crystal; symmetry; case; functional; electron affinity [eV]; lab value
sphalerite (zinc sulfide); -; (110) slab, thickness t = 11.4 Å; DFT-LDA; 3.99; electron affinity = 3.8 eV ((110) face, photoemission ionisation energy minus band gap)
HfS2; P63/mmc; sheet, 4 layers; PBE+D3(BJ); 5.99; -